Simulation summary

InAl3N2As2 (Cm)
functional: SCAN+rVV10
volume: 17.2 Å³ per atom

Ir3Si2Al (P4/mmm)
functional: r²SCAN
volume: 13.3 Å³ per atom

Sr8Sb3As (Amm2)
functional: HSEsol
volume: 35.3 Å³ per atom

delafossite AgAlO2 (R-3m), +1.5% biaxial strain in the (10-10) plane
functional: r²SCAN
volume: 11.2 Å³ per atom
expt.: unstrained AgAlO2 (P63/mmc): volume = 11.09 Å³/atom (diffraction)

V4CrFe3 (C2)
functional: r²SCAN
volume: 11.7 Å³ per atom

rocksalt barium monotelluride (Fm-3m)
functional: GGA-PBEsol
volume: 41.9 Å³ per atom
expt.: volume = 42.62 Å³/atom (diffraction)

V4SnO2Se (P-6m2)
functional: LDA+U
volume: 12.8 Å³ per atom

Sr2TiSnO6 (I4/m)
functional: GGA-PBEsol
volume: 12.5 Å³ per atom

YCuAg (C2/m)
functional: GGA-PBEsol
volume: 19.0 Å³ per atom

Hf3TaC4 (Cmmm)
functional: r²SCAN
volume: 12.1 Å³ per atom

Ga4AlBN2As4 (Cm)
functional: HSEsol
volume: 16.8 Å³ per atom

rocksalt indium monoarsenide
functional: r2SCAN+D4
volume: 22.7 Å³ per atom
expt.: InAs (F-43m): volume = 27.79 Å³/atom (diffraction)